How well do first-principles methods describe Ce3Si2S8I (C2/c)?

Volume
- calculated, r²SCAN: 24.54 Å³/atom
- lab: 24.08 Å³/atom (diffraction)

Density
- calculated, r²SCAN: 4.16 g/cm³
- lab: 4.201 g/cm³ (monoclinic, calculated from X-ray cell)

Band gap
- calculated, r²SCAN: 0.94 eV
- calculated, HSE: 3.54 eV
- lab: 2.92 eV (monoclinic)